Crystal & Symmetry & Functional & Remark & Result & experiment \\
\hline
In2AsP & I-42d & HSE06+D3 & - & ω_max(Γ) in HSE06 without LO-TO splitting 342 1/cm; strongest IR line intensity normalized to the sum of all IR intensities, calculated with HSE06 33 %; IR intensity of the strongest mode (HSE06) 405 km/mol per formula unit; ΣI_IR/V (all modes, HSE06) 11.97 km/mol per Å³; HSE06 frequency of the most intense IR mode 315 1/cm & - \\
Cu2Al2Te3S & C2 & HSE06 & - & ω_max(Γ) in HSE06 without LO-TO splitting 390 1/cm; IR intensity of the strongest mode (HSE06) 678 km/mol per formula unit; ΣI_IR/V (all modes, HSE06) 10.47 km/mol per Å³; strongest IR line intensity normalized to the sum of all IR intensities, calculated with HSE06 32 %; HSE06 frequency of the most intense IR mode 390 1/cm & - \\
Gd2Hf2O7 & Fd-3m & HSE06 & - & ω_max(Γ) in HSE06 without LO-TO splitting 795 1/cm; absolute Raman efficiency of the dominant line above 50 cm⁻¹ at the HSE06 level 150.6 10⁻⁹ per cm and steradian; HSE06 Raman efficiency summed over all non-longitudinal modes above 50 cm⁻¹ 246.8 10⁻⁹ per cm and steradian; HSE06 area fraction of the strongest peak in the Raman spectrum 61 %; ω of the strongest Raman mode in HSE06 309 1/cm & highest zone-centre phonon = 767 cm⁻¹ (powder, Raman) \\
Ni2GeO4 & Fd-3m & HSE06 & - & ω_max(Γ) in HSE06 without LO-TO splitting 770 1/cm; absolute Raman efficiency of the dominant line above 50 cm⁻¹ at the HSE06 level 230.9 10⁻⁹ per cm and steradian; HSE06 Raman efficiency summed over all non-longitudinal modes above 50 cm⁻¹ 285.5 10⁻⁹ per cm and steradian; HSE06 area fraction of the strongest peak in the Raman spectrum 81 %; ω of the strongest Raman mode in HSE06 770 1/cm & - \\
InSbSe & Pnma & HSE06+D3 & relaxed again to a volume 9% smaller than its try's & ω_max(Γ) in HSE06 without LO-TO splitting 229 1/cm; absolute Raman efficiency of the dominant line above 50 cm⁻¹ at the HSE06 level 21848.9 10⁻⁹ per cm and steradian; HSE06 area fraction of the strongest peak in the Raman spectrum 26 %; HSE06 Raman efficiency summed over all non-longitudinal modes above 50 cm⁻¹ 85049.8 10⁻⁹ per cm and steradian & - \\
copper beryllium gallium sulfide CuBe2GaS4 & I-42m & HSE06 & - & ω_max(Γ) in HSE06 without LO-TO splitting 567 1/cm; Raman scattering efficiency of the strongest peak in the 150–450 cm⁻¹ range (HSE06) 474.3 10⁻⁹ per cm and steradian; sum of HSE06 scattering efficiencies of all Raman peaks from 150 to 450 cm⁻¹ excluding longitudinal optical phonons 1093.2 10⁻⁹ per cm and steradian; integrated intensity of the strongest Raman peak between 150 and 450 cm⁻¹ relative to the whole spectrum (HSE06) 42 %; Raman shift of the strongest line from 150 to 450 cm⁻¹ calculated with HSE06 370 1/cm & - \\
copper zinc aluminum selenide CuZn2AlSe4 & I-42m & HSE06 & - & ω_max(Γ) in HSE06 without LO-TO splitting 354 1/cm; IR intensity of the strongest mode (HSE06) 619 km/mol per formula unit; ΣI_IR/V (all modes, HSE06) 9.30 km/mol per Å³; strongest IR line intensity normalized to the sum of all IR intensities, calculated with HSE06 37 %; HSE06 frequency of the most intense IR mode 354 1/cm & - \\
spinel MnRh2O4 & - & HSE06 & - & ω_max(Γ) in HSE06 without LO-TO splitting 632 1/cm; IR intensity of the strongest mode (HSE06) 2534 km/mol per formula unit; ΣI_IR/V (all modes, HSE06) 47.46 km/mol per Å³; strongest IR line intensity normalized to the sum of all IR intensities, calculated with HSE06 67 %; HSE06 frequency of the most intense IR mode 529 1/cm & - \\
Cs2GeTe4 & Pnma & HSE06+D3 & - & ω_max(Γ) in HSE06 without LO-TO splitting 247 1/cm; absolute Raman efficiency of the dominant line above 50 cm⁻¹ at the HSE06 level 38741.7 10⁻⁹ per cm and steradian; HSE06 area fraction of the strongest peak in the Raman spectrum 28 %; HSE06 Raman efficiency summed over all non-longitudinal modes above 50 cm⁻¹ 140518 10⁻⁹ per cm and steradian & - \\
calcium nickel oxide Ca2Ni3O8 & C2/m & HSE06 & - & ω_max(Γ) in HSE06 without LO-TO splitting 702 1/cm; IR intensity of the strongest mode (HSE06) 2362 km/mol per formula unit; ΣI_IR/V (all modes, HSE06) 61.51 km/mol per Å³; strongest IR line intensity normalized to the sum of all IR intensities, calculated with HSE06 27 %; HSE06 frequency of the most intense IR mode 556 1/cm & - \\
LaRhSbO6 & P312 & HSE06 & - & ω_max(Γ) in HSE06 without LO-TO splitting 691 1/cm; IR intensity of the strongest mode (HSE06) 3378 km/mol per formula unit; ΣI_IR/V (all modes, HSE06) 59.66 km/mol per Å³; strongest IR line intensity normalized to the sum of all IR intensities, calculated with HSE06 46 %; HSE06 frequency of the most intense IR mode 488 1/cm & - \\
cadmium iron oxide Cd6FeO8 & I4/mmm & HSE06 & - & ω_max(Γ) in HSE06 without LO-TO splitting 551 1/cm; IR intensity of the strongest mode (HSE06) 2713 km/mol per formula unit; ΣI_IR/V (all modes, HSE06) 47.37 km/mol per Å³; strongest IR line intensity normalized to the sum of all IR intensities, calculated with HSE06 29 %; HSE06 frequency of the most intense IR mode 353 1/cm & - \\